Mg$_{10}$Si$_3$O$_{14}$(OH)$_4$ in Pnn2 by r2SCANh => G$_{iso}$ 102 GPa, E (polycrystalline average) 251 GPa, isotropic Poisson's ratio 0.231, elastic stiffness constant C$_{11}$ 289 GPa, elastic stiffness constant C$_{12}$ 71.1 GPa, elastic stiffness constant C$_{13}$ 97.5 GPa; vs measured: Mg10Si3O14(OH)4 (superhydrous B, Pnnm): shear modulus 96.99 GPa (Hill average of single-crystal elastic constants), Poisson's ratio 0.24 (Hill average of single-crystal elastic constants)
TiN by r2SCAN+rVV10 => magnetic moment 0.00 μ_B/atom
EuMnO$_3$ in Pnma by AM05 => bulk modulus 161 GPa; vs measured: bulk modulus 185 GPa (orthorhombic distorted perovskite, powder, 298 K, Birch-Murnaghan fit, synchrotron high-pressure XRD)
C-type Dy$_2$O$_3$, structure from r2SCAN relaxation by DD-RSH-CAM (remark: 4f levels left out) => computed VBM–CBM gap 6.89 eV; vs measured: band gap 5.0 eV
V$_5$Ge$_3$ in I4/mcm by DFT-r2SCAN => local spin moment on V 1.05 μB
antiferroelectric orthorhombic PbHfO$_3$ by DFT-PBE => lattice constant a 5.926 angstrom, cell parameter along the b axis 11.818 angstrom, cell length c 8.260 angstrom; vs measured: a = 5.858, b = 11.722, c = 8.225 Å (diffraction, on the paper's own axes)
KInSe2 in C2/c by optB86b-vdW => computed VBM–CBM gap 1.47 eV; vs measured: KInSe2 (C2/c): optical gap 2.71 eV (at an unstated temperature, from a Tauc plot of absorption, on a film)
Na2Te in Fm-3m by rVV10 => cell volume per atom 32.4 Å³ per atom; vs measured: volume 32.42 Å³/atom (diffraction)
rock-salt ZrC in Fm-3m by SCAN => elastic stiffness constant C$_{33}$ 475 GPa, elastic stiffness constant C$_{44}$ 164 GPa, elastic stiffness constant C$_{66}$ 164 GPa; vs measured: C44 159.3 GPa (cubic, single crystal, 298 K)
Ni$_2$MnGa in Fm$\bar{3}$m by revPBE => local spin moment on Ni 0.39 μB, local spin moment on Mn 3.40 μB; vs measured: ordered moment 0.24 μB (L2_1, for Ni, extrapolated to 0 K by fit, polarised neutron scattering), ordered moment 2.74 μB (L2_1, for Mn, extrapolated to 0 K, polarised neutron scattering)
Cs$_2$Hg$_3$I$_8$ in Cm, after r2SCAN+rVV10 structural relaxation by B3LYP (remark: it relaxed far from the starting structure) => computed E$_g$ (direct) 2.89 eV
GdB$_6$ in Pm$\bar{3}$m by r2SCAN0 => ΔH$_f$ -0.48 eV atom⁻¹
B1 FeO by vdW-DF3-opt2 (remark: in its own antiferromagnetic order) => magnetic moment 0.00 μ_B/atom
beta-FeB in Pnma by MS2 => elastic stiffness constant C$_{33}$ 487 GPa, elastic stiffness constant C$_{44}$ 212 GPa, elastic stiffness constant C$_{66}$ 229 GPa
Ti$_2$GeC MAX phase by RPBE => elastic stiffness constant C$_{33}$ 273 GPa, elastic stiffness constant C$_{44}$ 109 GPa, elastic stiffness constant C$_{66}$ 100 GPa
L12 FePd$_3$ by vdW-DF3-opt2 => lattice constant a 3.856 angstrom; vs measured: a = 3.849 Å
matlockite-type SrClF in P4/nmm by RPBE => lattice constant a 4.249 angstrom, cell length c 7.220 angstrom; vs measured: a = 4.129 Å (PbFCl type)
monoclinic TlGaSe$_2$ in C2/c by HSE06, corrected for spin-orbit coupling => ΔH$_f$ -0.64 eV atom⁻¹
tetragonal SrMoO$_4$, structure from r2SCAN relaxation by DFT-HSE06 => computed VBM–CBM gap 5.25 eV
hcp Mg in P63/mmc by DFT-PBEsol => G$_{iso}$ 19.1 GPa, E (polycrystalline average) 49.0 GPa, isotropic Poisson's ratio 0.283, elastic stiffness constant C$_{11}$ 63.5 GPa, elastic stiffness constant C$_{12}$ 28.5 GPa, elastic stiffness constant C$_{13}$ 21.7 GPa; vs measured: shear modulus 16.5 GPa (hcp), Young's modulus 44.7 GPa, Poisson's ratio 0.29 (polycrystal, 295 K), C11 59.5 GPa (hcp), C12 26.2 GPa (experimental value quoted from the AIP Handbook), C13 21.8 GPa (hexagonal, single crystal, 298 K)
MgS in F$\bar{4}$3m by PBE+D3 => cell volume per atom 22.3 Å³ per atom; vs measured: MgS (Fm-3m): volume 17.61 Å³/atom (diffraction)
L12 TaRh3 in Pm-3m by r2SCAN0 => lattice constant a 3.835 angstrom; vs measured: a = 3.86 Å
ZrB$_{12}$ in Fm$\bar{3}$m by PBE+D3 => bulk modulus 242 GPa; vs measured: bulk modulus 234 GPa (from elastic constants measured at low temperature)
CdI2-type CoI$_2$ by DFT-HSE06 (remark: in its own antiferromagnetic order) => magnetic moment 0.00 μ_B/atom
defect stannite HgIn$_2$Te$_4$, after r2SCAN+rVV10 structural relaxation by G₀W₀@PBE => computed VBM–CBM gap 1.12 eV; vs measured: band gap 0.9 eV (defect stannite, single crystal, 300 K, direct, E perpendicular to c, electroreflectance)
inverse Heusler Fe$_2$CoGa by revTPSS => magnetic moment 1.30 μ_B/atom; vs measured: Fe2CoGa (L2_1, Fm-3m): saturation moment per atom 1.27 μB
Na3Li(SO4)2·6H2O in R3c by r2SCANh => computed E$_g$ (direct) 6.86 eV
B2 RhAl in Pm$\bar{3}$m by vdW-DF-cx => lattice constant a 2.979 angstrom; vs measured: a = 2.981 Å (B2)
B2 CsBr by BEEF-vdW => zone-center TO phonon frequency 53.9 cm^-1; vs measured: zone-centre TO phonon 2.25 THz (CsCl type, infrared absorption)
C15 ZrCo2 in Fd-3m by vdW-DF3-opt2 => ΔH$_f$ -0.36 eV atom⁻¹; vs measured: formation enthalpy -107 kJ/mol (298 K, direct synthesis calorimetry)
Hg$_3$AsS$_4$Br in P6$_3$mc by revTPSS => computed VBM–CBM gap 1.61 eV; vs measured: band gap 2.43 eV (optical absorption)
Ni$_2$Mo$_3$O$_8$ in P6$_3$mc by RPBE => lattice constant a 5.812 angstrom, cell length c 10.121 angstrom; vs measured: a = 5.757, c = 9.88 Å (300 K, powder diffraction)